Compound	Symmetry	Method	V/N [A^3/atom]	measured
ScIn3N4	Pm-3m	DFT (r2SCAN)	12.3	-
GaAl2P2As	Imm2	DFT (r2SCAN)	21.2	-
cubic diamond (carbon)	-	Tersoff (force field)	5.7	volume = 5.67 Å³/atom (303 K, diffraction)
spinel Se₄Y₂Zn	-	PET-OMAD-S (machine-learned potential)	26.1	-
InGaAl2N4	P3m1	DFT-PBEsol	11.9	-
Li₂NbO₆Sb	R3̄	MACE-MPA-0+D3(BJ) (machine-learned potential)	10.7	-
C₂Cr₂TiW	P4mm	MACE-MPA-0 (machine-learned potential)	10.8	-
titanium(IV) carbide (TiC)	P6₃/mmc	DFT-PBE	12.1	TiC (Fm-3m): volume = 10.13 Å³/atom (diffraction)